First-principles data

| crystal | symmetry | case | measured | theory | remark | ω_max(Γ) [cm⁻¹] |
|---|---|---|---|---|---|---|
| N6 Zn1 | P21/c, #14 | +1.5% uniaxial strain along [010], other dimensions held | - | PET-OMAD-S+D3(BJ) (machine-learned potential) | without LO-TO splitting | 2276 |
| Nb1 Ni2 O7 P1 | Cm, #8 | - | - | DFT-PBEsol | not the ground state; without LO-TO splitting | 1067 |
| Hf2 Nb1 S12 V5 | P1, #1 | - | - | DFT-PBEsol | without LO-TO splitting | 436 |
| Ta10MoW | C2/m | -1.5% biaxial strain in the (001) plane | - | EAM (force field) | without LO-TO splitting | 209 |
| ordered Mg0.6Hg0.4Se | I-4m2, #119 | - | - | PBEsol+D3 | without LO-TO splitting | 323 |
| Al1 Mg3 | Fm-3m, #225 | - | - | DFT-HSE06 | without LO-TO splitting | 254 |
| TiMoSi2C4 | P3m1 | at 16 GPa | - | DFT-PBEsol | without LO-TO splitting | 833 |
| ordered Cd0.75Hg0.25S | Amm2, #38 | - | - | DFT-r2SCAN | without LO-TO splitting | 295 |
| Rh6 V1 W1 | P4/mmm, #123 | - | - | PET-MAD-S 1.6 (machine-learned potential) | without LO-TO splitting | 241 |
| NaAg4Br5 | I4/mmm | - | - | DFT-PBEsol | without LO-TO splitting | 180 |
| Ti2NbMoSi4 | Pmm2 | - | - | DFT-PBEsol | without LO-TO splitting | 426 |
| Pd1 V1 | Pmma, #51 | - | - | HISS | without LO-TO splitting | 238 |
| Co1 Nb2 Ni3 | R-3m, #166 | at 2.5 GPa | - | PET-MAD-S 1.6 (machine-learned potential) | without LO-TO splitting | 381 |
| ordered Cd0.5Zn0.5S0.5Se0.5 | P-4m2, #115 | on the lattice of MgZnSSe | - | DFT-r2SCAN | without LO-TO splitting | 315 |
| cubic BN | - | +1.5% shear strain between [110] and [001] | unstrained BN (zinc blende (cubic), F-43m): highest zone-centre phonon 1056 cm⁻¹ (Raman scattering) | DFT-r2SCAN | without LO-TO splitting | 1066 |
| SC16 GaAs | - | +1.5% biaxial strain in the (111) plane | unstrained GaAs (F-43m): highest zone-centre phonon 269.1 cm⁻¹ (polycrystal, 295 K, micro-Raman) | DFT-r2SCAN | doubtful: differences from other cells or methods may come from unequal k-meshes, smearings or other settings; without LO-TO splitting | 253 |